We ran HSE06 on N<sub>3</sub>TiWZr (P-6) and found that its computed band gap is 0.0 eV.
We ran r²SCAN on SSeSr<sub>2</sub> (R-3m) and found that its lowest optical phonon at the zone centre (negative if imaginary) is 102.3 cm⁻¹, its mean lattice thermal conductivity at 300 K is 7.229 W/(m K), its lattice thermal conductivity across the c axis at 300 K is 7.153 W/(m K), its lattice thermal conductivity along the c axis at 300 K is 7.379 W/(m K) and its mean lattice thermal conductivity at 300 K with a single isotope of each element is 7.384 W/(m K).
When GeMg<sub>2</sub>O<sub>4</sub>Zn (Pmm2) is calculated with r2SCAN+rVV10, the lowest optical phonon at the zone centre (negative if imaginary) is -261.5 cm⁻¹.
When Pb2ZrTiO6 (Cm) (-1.5% biaxial strain in the (010) plane) is calculated with HISS, the computed smallest direct gap is 4.203 eV, the energy relative to the unstrained cell is 4.978 meV/atom and the mean in-plane stress, positive in tension is -4.016 GPa.
We ran HSE06 on In (Cmcm) and found that its density of states within about 0.2 eV of the Fermi level is 0.409 states/eV per atom.
We ran r²SCAN on S<sub>2</sub>SeTe<sub>2</sub>Zn<sub>5</sub> (C2/m) and found that its lowest optical phonon at the zone centre (negative if imaginary) is -62.10 cm⁻¹.
When Ag<sub>3</sub>Au<sub>3</sub>Pt<sub>2</sub> (Fmmm) is calculated with PET-OMAD-S (machine-learned potential), the bulk modulus is 163 GPa.
When CdHgS<sub>3</sub>SeZn<sub>2</sub> (Amm2) (+2.25% biaxial strain in the (100) plane, other dimensions held) is calculated with PBEsol, the energy relative to the unstrained cell is 10.45 meV/atom and the mean in-plane stress, positive in tension is 3.125 GPa.
When CuInS2 (P3m1) is calculated with r²SCAN, the lowest optical phonon at the zone centre (negative if imaginary) is 43.39 cm⁻¹, the mean lattice thermal conductivity at 300 K is 4.902 W/(m K), the lattice thermal conductivity across the c axis at 300 K is 6.089 W/(m K) and the mean lattice thermal conductivity at 300 K with a single isotope of each element is 4.932 W/(m K). Experiment gives CuInS2 (chalcopyrite, I-42d) a thermal conductivity of 3.7 W/(m K).
We ran LDA on Cd<sub>2</sub>GeSb<sub>4</sub>Si (I-4) (remark: doubtful: it includes the strain energy of another functional's geometry) and found that its formation energy is 0.1 eV/atom.
We ran SevenNet-0 (machine-learned potential) on CaO<sub>3</sub>Sn (Imma) and found that its volume is 13 Å³/atom. Experimentally, CaO3Sn (Pm-3m) has a volume of 10.97 Å³/atom (diffraction).
We ran WC on BaSSe<sub>3</sub>Sr<sub>3</sub> (Pmmm) and found that its computed band gap is 2.0 eV.
When Au2In2Se3S (Pm) is calculated with HSE06+D3, the computed smallest direct gap is 2.885 eV.
When AlAsO<sub>4</sub> (I-4) (+1% biaxial strain in the (001) plane) is calculated with HSE06, the computed band gap is 6.5 eV.
We ran BEEF-vdW on CuLa (Cmcm) and found that its volume is 26 Å³/atom.
We ran GW (G0W0@PBEsol) on CdCl<sub>6</sub>RhTl (P312) and found that its computed smallest direct gap is 3.354 eV.